## alpha-tin(II) oxide
DFT (LDA) results
mean atomic volume: 16.9 A^3/atom
experiment: volume 17.48 Å³/atom (diffraction)

## SSeSn in No. 11
PBE+D3 results
mean atomic volume: 25.0 A^3/atom

## Zn6Al3GaO12 in Pm
SevenNet-l3i5 (machine-learned potential) results
mean atomic volume: 11.1 A^3/atom

## NbO10P2Ta in No. 99
DFT-PBE results
mean atomic volume: 12.4 A^3/atom

## alpha-sodium aluminum dioxide
DFT-r2SCAN results
mean atomic volume: 9.4 A^3/atom

## low-temperature Ni3Sn2
DFT-r2SCAN results
mean atomic volume: 14.9 A^3/atom

## SSeTe2Zn4 in No. 8
PET-OMat-S (machine-learned potential) results
mean atomic volume: 25.7 A^3/atom

## Ag6InSn in No. 123
DFT-PBEsol results
mean atomic volume: 18.0 A^3/atom

## Cd3HgS2Se2 in No. 8
PET-OMAD-S+D3(BJ) (machine-learned potential) results
mean atomic volume: 25.7 A^3/atom

## BaNbO6PbZr in No. 139
MACE-MPA-0 (machine-learned potential) results
mean atomic volume: 14.6 A^3/atom

## ordered GeS0.5Te0.5 in No. 160
DFT (LDA) results
mean atomic volume: 22.6 A^3/atom

## B33 NiZr
MACE-MPA-0 (machine-learned potential) results
mean atomic volume: 16.8 A^3/atom
experiment: volume 16.65 Å³/atom (diffraction)